{"compound": "Ca2Ta2O7 (calcium tantalum oxide)", "space_group": "C2/m", "system": "Hf on the Ta site, 1 in 6", "method": "r²SCAN+rVV10", "total spin magnetic moment of the cell [μ_B]": 1, "maximum spin magnetic moment on a single atom [μ_B]": 0.402}
{"compound": "Sc2Ir6B", "space_group": "Fm-3m", "system": "(111) surface, 4.6 Å film", "method": "DFT (PBEsol)", "N(E) within ~0.2 eV of E_F [states/eV per atom]": 0.671}
{"compound": "La3AlO (lanthanum aluminum oxide)", "space_group": "Pm-3m", "system": "neutral missing Al atom, 40-atom cell", "method": "DFT (r2SCAN)", "N(E) within ~0.4 eV of E_F [states/eV per atom]": 0.705}
{"compound": "intermetallic Ti4AuGa3", "space_group": "P4/mmm", "method": "DFT (r2SCAN)", "N(E) within ~0.4 eV of E_F [states/eV per atom]": 0.741}
{"compound": "intermetallic SrPtGa", "space_group": "P-6m2", "system": "neutral C interstitial, 24-atom cell, from the pure elements", "method": "DFT (PBEsol)", "remark": "doubtful", "formation enthalpy [eV]": 2.25}
{"compound": "intermetallic PdAu8Zn6", "space_group": "R-3", "system": "(0001)-oriented surface, 10.6 Å film", "method": "DFT (r2SCAN)", "remark": "doubtful", "N(E) within ~0.2 eV of E_F [states/eV per atom]": 0.253}
{"compound": "WC-type MoN", "space_group": "P-6m2", "system": "Sc on the Mo site, 25% Sc", "method": "PBEsol+DMFT", "largest screened d-shell local moment in the paramagnetic phase [μ_B]": 0.098, "largest instantaneous d-shell moment m_inst [μ_B]": 1.665}
{"compound": "LiInP2O7", "space_group": "P21", "system": "Zn substituting for In, 1 in 4", "method": "B1WC", "calculated max. energy gap near E_F [eV]": 5.121, "total spin magnetic moment of the cell [μ_B]": 1, "maximum spin magnetic moment on a single atom [μ_B]": 0.230}
{"compound": "ordered InP0.5Sb0.5", "space_group": "Amm2", "method": "MACE-MPA-0 (machine-learned potential)", "remark": "doubtful; without LO-TO splitting", "highest-frequency Γ mode without LO–TO splitting [cm^-1]": 271}
{"compound": "Y2ZrInC (yttrium zirconium indium carbide)", "space_group": "P4/mmm", "system": "Ag on the In site, 1 in 6", "method": "DFT (r2SCAN)", "N(E) within ~0.4 eV of E_F [states/eV per atom]": 0.481}
{"compound": "Fe5Al2Si (iron aluminum silicide)", "space_group": "Fmmm", "system": "Ga on the Si site, 1 in 4", "method": "TM", "N(E) within ~0.4 eV of E_F [states/eV per atom]": 0.649, "total spin magnetic moment of the cell [μ_B]": 0.004, "maximum spin magnetic moment on a single atom [μ_B]": 2.065}
{"compound": "intermetallic SrAu2Zn2", "space_group": "P4/nmm", "method": "PET-OMat-S (machine-learned potential)", "lowest optical phonon frequency at Γ (imaginary shown as negative) [cm^-1]": 10.29}
{"compound": "AuAgBiSe3 (gold silver bismuth selenide)", "space_group": "P21/m", "system": "neutral missing Ag atom, 24-atom cell, from the pure elements", "method": "DFT (r2SCAN)", "remark": "doubtful: the cells may differ in a second way, such as a distortion that only some of them made, so their differences needn't come from the stated change", "formation enthalpy [eV]": 0.54}
{"compound": "intermetallic Pt2NiAg", "system": "thin film exposing the (11-20) face, about 8 Å thick, with Cu for the outermost Ag", "method": "hybrid DFT (HSE06)", "N(E) within ~0.2 eV of E_F [states/eV per atom]": 0.311, "electron spin polarization in an energy window around E_F [%]": -27.40, "maximum spin magnetic moment on a single atom [μ_B]": 1.423}
{"compound": "intermetallic CaCo5", "space_group": "P6/mmm", "system": "Hf on the Ca site, 1 in 6", "method": "PBEsol+DMFT", "largest screened d-shell local moment in the paramagnetic phase [μ_B]": 1.027, "largest instantaneous d-shell moment m_inst [μ_B]": 1.641}
{"compound": "intermetallic Mg4Au2Zn", "space_group": "R-3m", "method": "DFT (r2SCAN)", "N(E) within ~0.4 eV of E_F [states/eV per atom]": 0.296}
{"compound": "intermetallic BaIn3Bi", "system": "thin film exposing the (100) face, about 7 Å thick, with Ga for the outermost In", "method": "DFT (PBEsol)", "N(E) within ~0.2 eV of E_F [states/eV per atom]": 0.502}
{"compound": "GdCr2Si2 (gadolinium chromium silicide)", "space_group": "I4/mmm", "system": "(100)-oriented surface, 3.8 Å film", "method": "PBEsol+DMFT", "largest screened d-shell local moment in the paramagnetic phase [μ_B]": 1.036, "largest instantaneous d-shell moment m_inst [μ_B]": 2.321, "quasiparticle mass renormalization": 1.755}
{"compound": "K2TeBr6", "space_group": "P21/c", "experimental value": "optical gap = 2.17 eV (optical)", "method": "hybrid DFT (HSE06)", "calculated max. energy gap near E_F [eV]": 3.065, "calculated E_LUMO − E_HOMO [eV]": 3.065}
{"compound": "tetragonal SiS2", "space_group": "I-42d", "system": "Ir substituting for Si, 1 in 8", "method": "hybrid DFT (HSE06)", "calculated max. energy gap near E_F [eV]": 1.230, "total spin magnetic moment of the cell [μ_B]": 1, "maximum spin magnetic moment on a single atom [μ_B]": 0.439}
{"compound": "LiCaGaN2 (lithium calcium gallium nitride)", "space_group": "P21/c", "system": "P on the N site (site 2 of 2), 1 in 16", "method": "r²SCAN+D4", "substitutional energy [eV]": 1.63}
{"compound": "PbMn2I6 (lead manganese iodide)", "space_group": "C2/m", "system": "2D sheet, 2 layers", "method": "MS0", "magnetic moment per atom [Bohr magnetons per atom]": 1.11}
{"compound": "Sr3ZnTaNbO9", "space_group": "P3m1", "method": "MACE-MPA-0+D3(BJ) (machine-learned potential)", "maximum zone-centre phonon frequency ω_max of the modelled cell [cm^-1]": 837.5}
{"compound": "intermetallic Pt2PdIn4", "space_group": "R-3m", "method": "r²SCAN+rVV10", "N(E) within ~0.2 eV of E_F [states/eV per atom]": 0.425}